Si3Y4Zn (P4/mmm) was studied in PBEsol, where its bulk modulus B equals 77 GPa. Within EAM (force field), Al5Pt (P-3m1) (remark: doubtful: it relaxed to a cell whose proportions differ from the given one's by over 8%) is found to have a bulk modulus B of 93 GPa. Within PBEsol, CHf2N4 (P-3m1) is found to have a bulk modulus B of 177 GPa. Within r²SCAN, Al2RhTi (P4/mmm) is found to have a bulk modulus B of 152 GPa. Within PBEsol0, CsRb2I3 (P-3m1) is found to have a bulk modulus B of 11 GPa. As measured, PbCl2 (Pnma) has a bulk modulus of 34 GPa (powder, high-pressure XRD equation of state). Within PBEsol, orthorhombic lead chloride (at 2 gigapascals) is found to have a bulk modulus B of 42 GPa. Within PET-OMAD-S (machine-learned potential), AuNaSe2 (C2/m) is found to have a bulk modulus B of 29 GPa. Within PBEsol, PdScSn (F-43m) is found to have a bulk modulus B of 105 GPa. CaO3Ta (R3c) was studied in MACE-MPA-0 (machine-learned potential), where its bulk modulus B equals 174 GPa. Within PET-OMAD-S+D3(BJ) (machine-learned potential), AuBeLiZr (F-43m) is found to have a bulk modulus B of 127 GPa. Within r²SCAN, InSe2Y (R-3m) is found to have a bulk modulus B of 41 GPa. Ba2ScTaO6 (P4/mmm) was studied in SOGGA, where its bulk modulus B equals 161 GPa. Within PBEsol, GaIn3O12Sc4 (P-1) is found to have a bulk modulus B of 165 GPa. AlKS2 (I-4m2) was studied in PBEsol, where its bulk modulus B equals 44 GPa. monoclinic aluminum niobate (C2/m) was studied in PET-OMAD-S (machine-learned potential), where its bulk modulus B equals 179 GPa. Within HSE06, Hf6NiGa2 (P-62m) is found to have a bulk modulus B of 129 GPa.